Crystal; Space group; Case; measured; Method; Result
SiGeCl4; Pmn2_1; (100) in-plane biaxial strain of +3%, no out-of-plane cell relaxation; -; DFT (LDA); calculated smallest direct gap 1.953 eV
TiHf3SSe7; P3m1; -; -; TASK; calculated smallest direct gap 0.634 eV
MgSrS2O8; R-3; -; -; r²SCAN-L; calculated smallest direct gap 6.567 eV
Zn4CdSe5; R3m; (0001) in-plane biaxial strain of -2.25%, no out-of-plane cell relaxation; Cd0.2Zn0.8Se (alloy, zincblende, F-43m): band gap = 2.37 eV (film, 300 K, spectroscopic ellipsometry); hybrid DFT (HSE06); "calculated smallest direct gap 1.952 eV; energy relative to the unstrained cell 11.12 meV/atom; mean in-plane stress, positive in tension -3.426 GPa"
zinc-blende ZnS; -; (110)-plane biaxial strain: +1%; unstrained ZnS (zincblende, F-43m): band gap = 3.8 eV (direct); GW (G0W0@HSE06); calculated smallest direct gap 3.774 eV
tetragonal rutile SnO2; -; (100)-plane biaxial strain: +1.5%; unstrained SnO2 (P42/mnm): band gap = 3.5 eV (approximate); GLLB-SC; calculated smallest direct gap 3.068 eV
Al3Ga2Sb5; I-4m2; -; -; hybrid DFT (HSE06); calculated smallest direct gap 1.286 eV
chalcopyrite BeSiN2; -; (100)-plane biaxial strain: +1.5%; -; TPSS; calculated smallest direct gap 3.584 eV
In3AlP2Sb2; Pmm2; -; -; rSCAN; calculated smallest direct gap 0.440 eV
Sc2BaSnO6; R3; -; -; HISS+SOC; calculated smallest direct gap 5.536 eV
chalcopyrite GaCuSe2; -; -; band gap = 1.7 eV (chalcopyrite, 298 K); EV93; calculated smallest direct gap 0.605 eV
Be2LiNaSb2; P-3m1; -; -; HSE12s; calculated smallest direct gap 2.072 eV
AlYLu2O6; R-3; constrained to the La2YAlO6 lattice; -; hybrid DFT (HSE06); calculated smallest direct gap 5.309 eV
CaO2; Cmcm; -; -; r²SCAN+D3(BJ); calculated smallest direct gap 3.481 eV
powellite (MoCaO4); -; uniaxial strain ε = -1% along [001]; unstrained MoCaO4 (tetragonal scheelite, I41/a): band gap = 3.79 eV (powder, UV-vis diffuse reflectance); DD-r²SCANH; calculated smallest direct gap 6.074 eV
ZnK2Cs2As2; R-3m; -; -; hybrid DFT (HSE06); calculated smallest direct gap 1.556 eV